{"formula": "In2PSb", "sg": "P-4m2", "xc": "PBEsol+D3(BJ)-ATM", "bulk modulus K [GPa]": 57}
{"formula": "Ge₃S₄Sn", "sg": "Cmmm, no. 65", "xc": "SevenNet-0 (machine-learned potential)", "bulk modulus K [GPa]": 56}
{"formula": "AlGa₂LuO₆", "sg": "Cm, no. 8", "xc": "MACE-MPA-0 (machine-learned potential)", "bulk modulus K [GPa]": 141}
{"formula": "Al₈GaInSb₁₀", "sg": "Cm, no. 8", "xc": "PET-MAD-S 1.6 (machine-learned potential)", "bulk modulus K [GPa]": 50}
{"formula": "CoPtPdZn", "sg": "Pmm2", "xc": "SevenNet-l3i5 (machine-learned potential)", "bulk modulus K [GPa]": 138}
{"formula": "GaP", "sg": "P-6m2, no. 187", "xc": "DFT (LDA)", "bulk modulus K [GPa]": 84, "measured": "GaP (cubic, F-43m): bulk modulus = 89 GPa"}
{"formula": "CN₂Nb₂W", "sg": "Pm, no. 6", "xc": "SevenNet-l3i5 (machine-learned potential)", "bulk modulus K [GPa]": 273}
{"formula": "C₄Si₂TaTi₅", "sg": "P-3m1, no. 164", "xc": "PET-OMat-S (machine-learned potential)", "bulk modulus K [GPa]": 193}
{"formula": "bcc V", "xc": "DFT-PBEsol", "bulk modulus K [GPa]": 197, "measured": "bulk modulus = 158 GPa"}
{"formula": "Ag₆SnZn", "sg": "Pmm2, no. 25", "xc": "DFT-PBEsol", "bulk modulus K [GPa]": 107}
{"formula": "Ge₂O₈SiSn", "sg": "Pmmm, no. 47", "xc": "rigid-ion Morse (force field)", "bulk modulus K [GPa]": 269}
{"formula": "cubic O₃Re", "xc": "r2SCAN+SOC", "bulk modulus K [GPa]": 265, "measured": "bulk modulus = 211 GPa (from measured elastic constants)"}
{"formula": "Zr3Co3Ge2Si", "sg": "P-6", "xc": "MACE-MPA-0 (machine-learned potential)", "bulk modulus K [GPa]": 168}
{"formula": "Co₂RuSi₆", "sg": "P-3m1, no. 164", "xc": "SevenNet-l3i5 (machine-learned potential)", "bulk modulus K [GPa]": 166}
{"formula": "Cd₂HgS₂Se", "sg": "Imm2, no. 44", "xc": "Stillinger-Weber (force field)", "bulk modulus K [GPa]": 59}
{"formula": "cubic O₂Sn", "sg": "Pa-3, no. 205", "xc": "DFT-PBEsol", "bulk modulus K [GPa]": 212, "measured": "bulk modulus = 307 GPa (powder, diamond-anvil X-ray diffraction)"}